When a neutral missing Ge atom in a sheet of Ge₂PtS₂Te₂ (35-atom cell, from the pure elements) is calculated with r²SCAN, the energy of formation is 2.45 eV.
We ran HSE06 on the (110) surface of Zr3RuO (Cmcm) (12.6 Å film) and found that its calculated VBM–CBM gap is 0.00 eV.
We ran BEEF-vdW on LaY5As6 (C2/m) and found that its N(E) within ~0.4 eV of EF is 0.120 states/eV per atom.
We ran r²SCAN on the (112̄0) surface of CaGeO₃ (R3̄) (7.7 Å film) and found that its E_surf is 0.93 J/m².
When the (010) surface of Pt2B (Fddd) (10.7 Å film) is calculated with r²SCAN, the average nearest-neighbor distance is 2.140 angstrom, the film thickness t from the outermost nuclear positions is 9.025 angstrom and the shortest interatomic contact is 2.080 angstrom.
When the (100) surface of PtRb₂Te₂ (Immm) (10.0 Å film) is calculated with HISS+SOC (remark: doubtful: it includes the strain energy of another functional's geometry), the E_surf is 0.76 J/m².
When the (010) surface of Tl5F3Br2 (C2/m) (6.4 Å film) is calculated with PBEsol, the valence band maximum below the vacuum level is 5.34 eV.
When Re substituting for Ta (3-fold site) in Ba5Ta4O15 (P-3m1) (1 in 4) is calculated with r2SCAN+rVV10 (remark: doubtful: differences from other cells or methods may come from unequal k-meshes, smearings or other settings), the maximum spin magnetic moment on a single atom is 0.882 μ_B.
We ran vdW-DF3-opt2 on Te on the S site in F₄La₂S₂Sr (I4/mmm) (1 in 8) (remark: doubtful: it includes the strain energy of another functional's geometry) and found that its substitutional energy is 2.18 eV.
We ran r²SCAN on a slab model of the (101̄0) surface of As₂In₂Mg (about 10 Å thick (on the ordered crystal's own axes)) (remark: doubtful) and found that its N(E) within ~0.2 eV of EF is 0.567 states/eV per atom.
We ran HSEsol on wurtzite MgS and found that its calculated Eg^dir is 4.381 eV.
When a neutral In interstitial in In2Ga6N7Sb (Pm) (32-atom cell) is calculated with PBEsol, the N(E) within ~0.4 eV of EF is 0.097 states/eV per atom.
When B substituting for C in La2Ru2CGe2 (C2/m) (1 in 4) is calculated with PBEsol, the N(E) within ~0.4 eV of EF is 0.509 states/eV per atom.
We ran PBEsol on Ta on the Nb site in MoNbSeTe₃ (P3m1) (1 in 4) and found that its N(E) within ~0.4 eV of EF is 0.541 states/eV per atom, its total spin magnetic moment of the cell is 0.000 μ_B and its maximum spin magnetic moment on a single atom is 0.000 μ_B.
We ran BLYP on the (110) surface of BrI₂Na₃ (I4/mmm) (6.3 Å film) (remark: doubtful: it includes the strain energy of another functional's geometry) and found that its E_surf is 0.02 J/m².
We ran r2SCAN+rVV10 on FePd₁₂Ti₃ (P6̄m2) and found that its N(E) within ~0.4 eV of EF is 0.422 states/eV per atom, its spin polarization ratio near the Fermi energy is -13.71 % and its maximum spin magnetic moment on a single atom is 3.694 μ_B.
In the lab, AgInTe2 (I-42d) shows a bulk modulus of 34.01 GPa (powder). When chalcopyrite AgInTe₂ is calculated with r²SCAN, the incompressibility is 42 GPa.
When a neutral missing Hg atom (site 1 of 3) in ordered HgSe₀.₇₅Te₀.₂₅ (Pmn2₁) (32-atom cell, from the pure elements) is calculated with PET-OMat-S (machine-learned potential), the energy of formation is 1.54 eV.
When a neutral missing Nb atom in NbPd₄ (I4/m) (40-atom cell) is calculated with r²SCAN, the N(E) within ~0.4 eV of EF is 0.724 states/eV per atom.
When ZnCdTaN3 (C2/m) is calculated with PET-OMAD-S (machine-learned potential) (remark: doubtful: the cell and its end members may not have kept one structure), the formation energy referenced to the C2/m phases of Cd₂TaN₃ and Zn₂TaN₃ is 6.513 meV atom⁻¹.
We ran HSE06 on a (110) film of MgC2 (about 14 Å thick) and found that its E_vac − E_CBM is 3.68 eV.
We ran r²SCAN on Hf on the La site in BaLa₂S₅Zn (I4/mcm) (1 in 8) (remark: doubtful) and found that its substitutional energy is 3.45 eV.
We ran r²SCAN on Cd on the Ga site in Ga₂SnTe (I4̄2d) (12.5% Cd) and found that its a-axis length is 6.225 angstrom, its c-axis length is 12.61 angstrom, its ⟨dNN⟩ (dopant site, 4-fold coordination) is 2.802 angstrom and its atomic volume change ΔΩ/Ω0 is 1.847 %.
When a neutral Au interstitial in Au5Ag4Zn4 (P-1) (26-atom cell) is calculated with SOGGA11 (remark: doubtful: the cell, or its vacuum, may be too small for this result), the N(E) within ~0.4 eV of EF is 0.258 states/eV per atom.